HSE06 run on Nb3Ag2 [I4/mmm] finished: computed E_gap = 0.0 eV
HSE06 run on Al1 I4 Y1 [C2/m], lattice fixed to that of YGaI4 finished: computed E_gap = 1.1 eV
MN15 run on Zr2PtS6 [P-3m1], +3% uniaxial strain along [1-100], other dimensions held finished: computed E_gap = 2.9 eV
WC run on Ag1 Rh2 Y3 [P4/mmm], (001) plane strained biaxially by +1.5%, remaining dimensions unchanged finished: computed E_gap = 0.0 eV
PBE0+SOC run on Cd1 Pb2 S4 Sn1 [R3m] (remark: doubtful: the cells may differ in a second way, such as a distortion that only some of them made, so their differences needn't come from the stated change) finished: computed E_gap = 1.4 eV
r2SCAN run on beta′-molybdic anhydride, (001) plane strained biaxially by +2%, remaining dimensions unchanged finished: computed E_gap = 1.7 eV [expt.: unstrained MoO3 (α, orthorhombic, Pnma): optical gap = 3.1 eV (powder, 298 K, approximate, UV-Vis diffuse reflectance)]
SCAN run on 3C-aluminium nitride, (001) in-plane biaxial strain of -1% finished: computed E_gap = 3.9 eV [expt.: unstrained AlN (zinc blende, F-43m): band gap = 5.34 eV (indirect)]
r2SCAN run on Co1 Fe1 Ga1 Hf1 [F-43m] (remark: doubtful: the gap is so narrow that the bands may be crossed or inverted) finished: computed E_gap = 0.1 eV
HSE06 run on Ir1 Mo2 Rh1 [Pmm2] finished: computed E_gap = 0.0 eV
HSE06 run on ZrWTi2Si4 [Pm] finished: computed E_gap = 0.0 eV
PBEsol run on Hf2 Nb1 Pt1 [Fm-3m] finished: computed E_gap = 0.0 eV
HSE06 run on scheelite strontium tungsten oxide [I41/a] finished: computed E_gap = 6.1 eV
GLLB-SC run on boron nitride (BN) [Fmm2], under 1.5 GPa finished: computed E_gap = 5.7 eV [expt.: BN (phase not stated) at ambient pressure: band gap = 6.4 eV (300 K, indirect)]
HSE06 run on Cu1 La1 O3 [Ama2] finished: computed E_gap = 2.5 eV
LDA run on Ba1 O1 Se1 Zn1 [P3m1] finished: computed E_gap = 1.9 eV
HSE06 run on ordered In0.5Ga0.5N [P-4m2] finished: computed E_gap = 1.4 eV [expt.: In0.5Ga0.5N (alloy, wurtzite, P63mc): band gap = 1.75 eV (film, 295 K, optical absorption)]
HSE06 run on Au1 Cu3 [P63/mmc] finished: computed E_gap = 0.0 eV [expt.: Au1 Cu3 (phase not stated): band gap = 0 eV (metallic, no gap)]
HSE06 run on As3 B1 Ga2 [Imm2] finished: computed E_gap = 1.2 eV
LDA run on C1 N4 Ti2 [P-3m1] finished: computed E_gap = 0.9 eV
DD-PBE0 run on Cd1 S4 Se2 Zn5 [P3m1], strained +4.5% in shear between [0001] and [11-20] finished: computed E_gap = 2.6 eV
HSE06 run on F1 I3 K2 V1 [Immm] finished: computed E_gap = 2.8 eV
HSE06 run on Föppl-structure dilithium peroxide, (11-20) in-plane biaxial strain of -1% finished: computed E_gap = 4.5 eV [expt.: unstrained LiO (P63/mmc): optical gap = 3.0 eV (powder, 295 K, UV/Vis diffuse reflectance)]
optPBE-vdW run on Ni1 Pt1 Ti1 Zn1 [F222] finished: computed E_gap = 0.0 eV
HSE06 run on Cu1 O1 Se1 Y1 [P4/nmm], under 5 GPa finished: computed E_gap = 2.7 eV [expt.: Cu1 O1 Se1 Y1 (P4/nmm) at ambient pressure: optical gap = 2.58 eV (polycrystal, bulk sample)]
WC run on Ag2ZnSnTe4 [I-4], +0.75% biaxial strain in the (001) plane finished: computed E_gap = 0.0 eV
vdW-DF run on Au1 V1 [Pmma] finished: computed E_gap = 0.0 eV
HSE06+D3(BJ) run on Ce1 H1 I2 [P63/mmc] (remark: doubtful) finished: computed E_gap = 3.2 eV
HSE06 run on Ag2 At6 Cu1 Li3 [P31m] finished: computed E_gap = 2.2 eV
revTPSS run on Br6 Ga1 Lu1 Rb2 [R-3] finished: computed E_gap = 3.4 eV
HSE12s run on Co2LiSn [Fm-3m], on the lattice of Co2FeSn finished: computed E_gap = 0.0 eV
LAK run on Al1 Ir1 Rh1 Zn1 [F-43m], (110) in-plane biaxial strain of -1.6% finished: computed E_gap = 0.0 eV
DD-RSH-CAM run on MgGeP2O8 [C2/m] finished: computed E_gap = 8.1 eV